Computed values

GGA-PBEsol gives a (001)-oriented Ni7Pt5 surface (C2/m) (16.4 Å thick layer) a mean nearest-neighbor separation of 2.518 angstrom, an extent of the slab's atomic coordinates along the surface normal of 14.81 angstrom and a smallest interatomic separation of 2.458 angstrom.

r²SCAN+SOC predicts that a (100)-oriented CaGePt2Si surface (P4/nmm) (8.5 Å thick layer) has a calculated band gap of 0.00 eV.

r²SCAN predicts that a (010)-oriented Ca2IrLa surface (Pnma) (14.4 Å thick layer) has a N(E) within ~0.2 eV of EF of 0.766 states/eV per atom.

HSE predicts that v_{O}^{×} (site 4 of 4) in monazite EuO4P (24-atom supercell, referenced to the pure elements) (remark: doubtful: it includes the strain energy of another functional's geometry) has a formation energy E_f of 5.03 eV.

HSE gives a (10-10)-oriented AgCu2Pd3 surface (P-3m1) (7.1 Å thick layer) a calculated band gap of 0.00 eV.

r²SCAN gives a (010)-oriented Pd5Te surface (C2/m) (4.0 Å thick layer) a mean nearest-neighbor separation of 2.521 angstrom, an extent of the slab's atomic coordinates along the surface normal of 3.050 angstrom and a smallest interatomic separation of 2.457 angstrom.

HSE gives Mn_{Ga} (site 3 of 4) in Ga4InN5 (Cm) (1 in every 12 substituted) (remark: doubtful: it includes the strain energy of another functional's geometry) a substitution energy E_sub of 1.53 eV.

GGA-PBEsol gives Ca2RhGeSn (C2/m) a heat of formation of -0.74 eV/atom.

r²SCAN predicts that v_{Zn}^{×} (site 4 of 4) in Se6TeZn7 (Imm2) (simulation box of 28 atoms) has a mean outward NN displacement Δr around the defect of -0.077 angstrom and a largest host-atom relaxation distance of 0.150 angstrom.

optB88-vdW gives AlSnTi6 (P-3m1) a calculated band gap of 0.00 eV.

SOGGA predicts that a nanosheet of CaI3Tl (P21/m) (3-layer) has a calculated lowest direct bandgap of 3.059 eV.

SevenNet-0 (machine-learned potential) predicts that F6MgZn2 (P-31m) has an elastic modulus C44 of 48.36 GPa, a Poisson's ratio (Hill) of 0.316, a polycrystalline longitudinal sound velocity of 5.789 km/s, a polycrystalline shear wave velocity of 3.002 km/s and an elastic Debye temperature θD of 441.1 K.

PBEsol+SOC gives a (001)-oriented film of AgHf (approx. thickness 13 Å, Ti instead of the outermost Hf) a magnetic moment of 0.33 Bohr magnetons per atom.

MS-PBEl predicts that a (110)-oriented MgNbPt2 surface (P4/mmm) (10.1 Å thick layer) (remark: doubtful: it includes the strain energy of another functional's geometry) has a surface energy per unit area of 2.07 J/m².

r²SCAN predicts that NbTa4 (I4/m) has a lattice constant a of 7.387 angstrom and a unit-cell edge length c of 3.307 angstrom.

r²SCAN predicts that Ti_{Ca} (20-fold site) in CaGaNi2 (C2/m) (1 in every 9 substituted) has a lattice constant a of 8.966 angstrom, a b of 5.174 angstrom, a unit-cell edge length c of 8.373 angstrom, a mean dopant–neighbour distance over the 20 closest atoms of 3.106 angstrom and a per-atom volume change ΔV/V0 of -1.603 %.

GGA-PBEsol predicts that P substituting for C (next to 3 Mo and 3 Nb) in Nb2Mo2AlC3 (P63/mmc) (4.17% P) has a N(E) within ~0.4 eV of EF of 0.484 states/eV per atom.

WC gives MgPd3Y2 (P4/mmm) a mean atomic volume of 19.2 Å3/atom.

EAM (force field) gives a (110)-oriented Ag4Au surface (I4/m) (9.1 Å thick layer) a surface energy per unit area of 1.07 J/m².

GGA-PBEsol predicts that Cu_{i}^{×} in O8SiSrV2 (P-3) (36-atom supercell, referenced to the pure elements) has a formation energy E_f of 2.46 eV.

vdW-DF-cx gives Ga_{Te}^{×} in a sheet of Ga2SeTe (simulation box of 32 atoms) (remark: doubtful) a total magnetic moment per cell of 0.500 μ_B and a maximum local spin moment of 0.127 μ_B.

GGA-PBEsol predicts that the (11-20) surface of CrMoCN (P3m1) (4.2 Å film) has an electron work function of 4.38 eV.

r²SCAN predicts that Al6Co5Cu (Cmmm) has a N(E) within ~0.4 eV of EF of 0.372 states/eV per atom, a spin polarization around the Fermi energy of 30.69 % and a maximum local spin moment of 0.783 μ_B.

HSEsol predicts that the (11-20) surface of NiAs-type BaO (P63/mmc) (11.2 Å film) has a calculated band gap of 2.16 eV. Measurements on bulk BaO (Fm-3m) find a band gap of 4.2 eV (single crystal).

r²SCAN+D3(BJ) predicts that a nanosheet of MoSSe3W (P2/m) (2-layer) has an EA of 4.18 eV.

r²SCAN gives v_{Ta}^{×} (site 1 of 2) in C3Ta2Zr (C2/c) (simulation box of 36 atoms) a mean outward NN displacement Δr around the defect of 0.091 angstrom and a largest host-atom relaxation distance of 0.124 angstrom.

HSE gives the (10-10) surface of PtAs (P63/mmc) (6.7 Å film) an electron work function of 5.06 eV.

r²SCAN+SOC gives a (110)-oriented AlPt2Ti surface (P4/mmm) (4.0 Å thick layer) a calculated band gap of 0.00 eV.

HSE predicts that a (010)-oriented O7Y2Zr2 surface (C2/m) (9.4 Å thick layer) has a mean nearest-neighbor separation of 2.008 angstrom, an extent of the slab's atomic coordinates along the surface normal of 8.256 angstrom and a smallest interatomic separation of 1.925 angstrom.

PET-OMat-S (machine-learned potential) gives Mg2SeTe (R3m) a mean atomic volume of 30.6 Å3/atom.

rev-vdW-DF2 predicts that α-GaTe has a mean atomic volume of 30.5 Å3/atom. In experiments on GaTe (C2/m), the volume is 29.94 Å³/atom (diffraction).

HSEsol predicts that a (010)-oriented AlB2CoMn surface (Amm2) (10.1 Å thick layer) (remark: doubtful: it includes the strain energy of another functional's geometry) has a surface energy per unit area of 3.41 J/m².